Compound	Symmetry	Case	measured	Functional	Remark	Result
GaScIn2N4	#8	-	-	r2SCAN	-	mean distance d_avg of the 6 nearest atoms from the In site 2.290 Å
TiPtNi2	#63	-	-	PBEsol	without LO-TO splitting	maximum zone-center phonon frequency (no LO-TO splitting) 268 cm-1
K2CdFCl3	#71	-	-	SevenNet-l3i5 (machine-learned potential)	-	average volume per atom 27.4 Å³ per atom
Ba2HgO2Br2	#12	+1.2% strain applied along the [001] axis	-	PBEsol	without LO-TO splitting	maximum zone-center phonon frequency (no LO-TO splitting) 583 cm-1
Mg2Hg2Te3Se	#8	-	-	PBEsol	-	reciprocal of the direction-averaged inverse hole effective mass 0.202 mₑ; Voigt–Reuss–Hill shear modulus 13.19 GPa; VRH-averaged elastic modulus E 35.70 GPa; highest phonon frequency at q = 0 for the cell used in the calculation 284.5 cm-1; ΔH_mix relative to MgHgSe2 (Cm) and MgHgTe2 (Cm) -11.15 meV/atom; Poisson's ratio ν_H in the Hill approximation 0.353
HfZrGe2O8	#119	(100) biaxial strain, ε = +1.6%	-	PET-MAD-S 1.6 (machine-learned potential)	-	lattice thermal conductivity (κ_xx + κ_yy + κ_zz)/3 at 300 K 9.721 W/(m K); lattice thermal conductivity perpendicular to the c axis at 300 K 9.241 W/(m K); lattice thermal conductivity in the c direction at 300 K 10.68 W/(m K); average lattice thermal conductivity of the isotopically pure crystal at 300 K 9.808 W/(m K)
Li4NCl	#166	(0001) biaxial strain, ε = +0.5%	-	PBEsol	without LO-TO splitting	maximum zone-center phonon frequency (no LO-TO splitting) 621 cm-1
Ag3Al2GaS6	P31m	-	-	PBEsol	-	aggregate compressional wave velocity V_P 5.110 km s⁻¹; transverse elastic wave velocity in the polycrystal 2.587 km s⁻¹; θ_D from the mean sound velocity 329.2 K
CsRb3K2As2	#156	-1% strain applied along the [0001] axis	-	SevenNet-0 (machine-learned potential)	without LO-TO splitting	maximum zone-center phonon frequency (no LO-TO splitting) 101 cm-1
CrN	P-6m2	-	CrN (Fm-3m): Poisson's ratio 0.22 (film)	r2SCAN	-	elastic tensor component C13 184.1 GPa; elastic tensor component C33 1007 GPa; elastic tensor component C44 190.1 GPa; Poisson's ratio ν_H in the Hill approximation 0.239; aggregate compressional wave velocity V_P 10.28 km s⁻¹; transverse elastic wave velocity in the polycrystal 6.020 km s⁻¹
L12 ScIr3	-	-	-	r2SCAN	-	density of states within about 0.2 eV of the Fermi energy 0.980 states/eV per atom; mean Fermi velocity ⟨v_F⟩ 4.125 10⁵ m/s; ħω_p (directional average) 6.480 eV; orientationally averaged ρλ figure of merit 6.215 10⁻¹⁶ Ω m²
Au4Si	#229	-	-	HSE06	-	average volume per atom 19.5 Å³ per atom
SrSe3	#113	-	-	PBEsol	-	average electron effective mass 0.46 mₑ
Rb2NbSeCl5	I4mm	-	-	optB88-vdW	-	calculated smallest direct gap 1.339 eV
SrZn2P	#119	-	-	optB88-vdW	-	average volume per atom 22.6 Å³ per atom
In2Ga2P3Sb	#38	-	-	r2SCAN	without LO-TO splitting	maximum zone-center phonon frequency (no LO-TO splitting) 336 cm-1
Cu3Si	#47	-	Cu3Si (phase not stated): formation enthalpy -13.6 kJ/mol	LDA	doubtful: it includes the strain energy of another functional's geometry	formation energy from the elements -0.03 eV/atom
SrSn4SeS4	#44	-	-	PET-OMAD-S (machine-learned potential)	-	highest phonon frequency at q = 0 for the cell used in the calculation 232.7 cm-1
AuNi7	#225	-	-	HSE06	-	net magnetization 0.91 μB per atom
GeSi7C2	#160	-	-	r2SCAN	-	θ_D from the mean sound velocity 646.8 K
NaBeBi	#194	-	-	r2SCAN	-	lattice thermal conductivity (κ_xx + κ_yy + κ_zz)/3 at 300 K 5.486 W/(m K); lattice thermal conductivity perpendicular to the c axis at 300 K 7.708 W/(m K); average lattice thermal conductivity of the isotopically pure crystal at 300 K 5.486 W/(m K)
hexagonal Pd2Ge	P-62m	-	-	HISS	-	density of states within about 0.2 eV of the Fermi energy 0.178 states/eV per atom
Sb2S2Se	#166	at 1.5 GPa	Sb2S2Se (alloy, Pnma): band gap 1.42 eV (film, optical transmission)	HSE12	-	calculated E_gap 0.84 eV
Rb3AgF4	#71	-	-	r2SCAN	-	volumetric mass density 4.424 g/cm^3; ⟨d_NN⟩ 2.502 Å; a-axis length 3.712 Å; lattice constant b 6.651 Å; unit cell dimension c 13.39 Å; mean separation ⟨d⟩ between rubidium and its 6 closest neighbors 2.845 Å